DFT results

HSE gives TlSbO2 (space group No. 57) a calculated least direct gap of 3.04 eV and a calculated band gap with spin-orbit coupling of 2.97 eV. HSE predicts that BaSrZrNbO6 (space group No. 148) has a calculated least direct gap of 2.32 eV. r2SCANh gives marcasite LiO2 (space group Pnnm) a calculated least direct gap of 1.80 eV, a density of 2.39 g/cm³ and an energy above competing phases of 52 meV/atom. HSE predicts that Sr2HfZrO6 (space group No. 14) has a calculated least direct gap of 5.59 eV and a calculated band gap with spin-orbit coupling of 5.53 eV. HSE gives Ba2MgZnAs2F2 (space group No. 115) a calculated least direct gap of 1.96 eV. r²SCAN gives HgRh2S4 (space group No. 227) a calculated least direct gap of 0.96 eV. HSE predicts that Zn2GeSiAs4 (space group I-42m) has a calculated least direct gap of 0.61 eV and a calculated band gap with spin-orbit coupling of 0.37 eV. HSE predicts that CaB6O10 (space group No. 198) has a calculated least direct gap of 7.32 eV. HSE gives SrCuScS3 (space group Cmcm) a calculated least direct gap of 2.13 eV. HSE gives Li8Ge2TeSe7 (space group No. 11) a calculated least direct gap of 2.37 eV and a calculated band gap with spin-orbit coupling of 2.18 eV. HSE predicts that Sr11P6O2 (space group No. 5) has a calculated least direct gap of 1.75 eV. HSE predicts that β-CuGaO2 has a calculated least direct gap of 1.31 eV and a calculated band gap with spin-orbit coupling of 1.30 eV. Measurements on CuGaO2 (Pna21) find a band gap of 1.47 eV (powder, diffuse reflectance absorption edge) and an optical gap of 1.47 eV (at an unstated temperature, by diffuse reflectance, on a powder).